## orthorhombic BaAg2SnS4 (I222)
DFT-HSE06 results
valence-band Nv*K* at the HSE06 level: 1.0
mh* in the lightest direction (HSE06): 0.37 mₑ
HSE06 hole effective mass along the heaviest direction: 0.82 mₑ
HSE06 minimum direct VB1–VB2 splitting near the VBM: 1.63 eV
assured hole complexity factor calculated with the HSE06 hybrid functional: 1.0
assured m*_DOS,h (HSE06): 0.50 mₑ

## tetragonal Th5Ge4As (I4/m)
r2SCAN+rVV10 results
elongation of the equilibrium crystal shape: 1
equilibrium morphology flatness: 1
mean specific surface energy of the Wulff polyhedron: 1.10 J/m²
formation energy of a 5-nanometer particle: -0.777 eV per atom
ECS sphericity: 0.81

## orthorhombic CeRu2B (Pnma), (001) facet
RPBE results
N adsorption energy (RPBE): -0.77 eV

## orthorhombic BaCaHgTe3 (Cmcm)
r2SCAN+rVV10 results
volumetric mass density: 6.19 g/cm^3
decomposition energy (negative if stable): 16 meV atom⁻¹
E_coh per atom: 3.50 eV per atom

## Nb3Mo3Al2 (R32)
DFT-r2SCAN results
volume: 16.2 Å³/atom

## In2SiTe6 (C2/c)
r2SCAN+rVV10 results
G-modulus: 11 GPa
E: 26 GPa

## rhombohedral MgAl2Se4 (R-3m)
DFT-r2SCAN results
volume: 24.7 Å³/atom

## monoclinic Li3TaO4 (P2/c), (100) facet
r2SCAN+rVV10 results
remark: about 0.5 eV more on a face of like energy
electron affinity χ from a semilocal functional: 0.88 eV
ionisation energy I at the semilocal level: 5.97 eV

## orthorhombic RbOCN (Ima2)
DFT-r2SCAN results
bulk modulus: 22 GPa

## orthorhombic Y2CdGe2 (Cmmm)
DFT-r2SCAN results
volumetric mass density: 6.29 g/cm^3
E_coh per atom: 4.11 eV per atom
Fermi-level density of states: 0.335 per eV per atom

## monoclinic AgGaTeS (Cc), Bi_Te
the study of a defect (r2SCAN+rVV10, against HSE06's band edges) results
defect formation enthalpy at mid-gap EF under the growth conditions most favourable to the defect: 1.57 eV

## HgGeTe (P3m1)
r2SCAN+rVV10 results
bulk modulus: 24 GPa

## monoclinic NaSc(SO4)2 (C2/m)
DFT-HSE06 results
calculated Eg^dir: 6.18 eV

## chalcopyrite ZnGeSb2 (I-42d), interstitial Li
the study of a defect (r2SCAN, against HSE06's band edges) results
defect formation enthalpy at mid-gap EF under the growth conditions most favourable to the defect: 0.57 eV
formation energy of the interstitial with the Fermi level at midgap, referenced to the pure element: -0.50 eV

## trigonal Hf4Al2CN (P-3m1), (01-11) facet
DFT-r2SCAN results
work function: 4.01 eV

## tetragonal Ru4AlSi3 (I4/mmm), (001) facet, slab: large
DFT-r2SCAN results
ΔE_CO* (r2SCAN): -1.049 eV

## TiNbFe4 (P-3m1), (11-20) surface, slab: large
DFT-r2SCAN results
ΔE_C* (r2SCAN): 0.71 eV
ΔE_O* (r2SCAN): -2.71 eV
E_ads(C) − E_ads(O) (r2SCAN): 3.419 eV

## orthorhombic La3Co4Si4 (Immm), (101) facet
DFT-r2SCAN results
surface energy γ: 1.34 J/m²

## monoclinic Li2Mg3Si2 (P2/m)
DFT-HSE06 results
calculated Eg^dir: 0.49 eV

## YCu2 (Imma), (112) surface
DFT-r2SCAN results
surface energy γ: 1.37 J/m²

## chalcopyrite AgGaSe2 (I-42d)
HSE06+D3 results
calculated energy gap: 1.52 eV
expt.: band gap = 1.8 eV

## Hg2GeSe4 (I-4)
r2SCAN+rVV10 results
volume: 26.4 Å³/atom
expt.: volume = 25.87 Å³/atom (150 K, diffraction)

## orthorhombic ordered GaSe0.5S0.5 (Pnma)
HSE06+D3 results
volume: 22.4 Å³/atom

## ZrMo2Al4 (I4/mmm), (101) surface
the study of adsorption in HSE06+D4 (starting from r2SCAN's structures) results
HSE06-D4 Ead of Cl: -1.62 eV

## Sr2AlO4 (I4/mmm)
DFT-r2SCAN results
formation energy: -2.91 eV per atom

## wurtzite MgTe
an optimally tuned hybrid (PBE-based, with a spin-orbit correction) results
calculated difference between the minimum direct gap and the fundamental gap with the optimally tuned hybrid functional: 0.00 eV

## Pd8Au3 (C2/m)
DFT-r2SCAN results
G-modulus: 44 GPa
E: 121 GPa

## monoclinic FeGe8As7Te20 (Cm)
r2SCAN+rVV10 results
formation energy: 0.01 eV per atom

## Hg8Cd7NbTe8Se8 (P1)
r2SCAN+rVV10 results
remark: the magnetic order is undecided
site magnetic moment (max.): 1.29 μ_B
μ0M: 0.03 T
absolute value of the spin polarization at EF: 47 %
energy change from FM to the most stable non-FM ordering: -1 meV per magnetic atom

## rhombohedral PtIrTe3 (R-3m), (0001) facet
r2SCAN+rVV10 results
surface energy γ: 0.37 J/m²

## orthorhombic ordered TiGe0.5Si1.5 (C2221), (130) facet
DFT-r2SCAN results
surface energy γ: 1.70 J/m²

## rhombohedral Ba2NF (R-3m)
DFT-r2SCAN results
formation energy: -1.97 eV per atom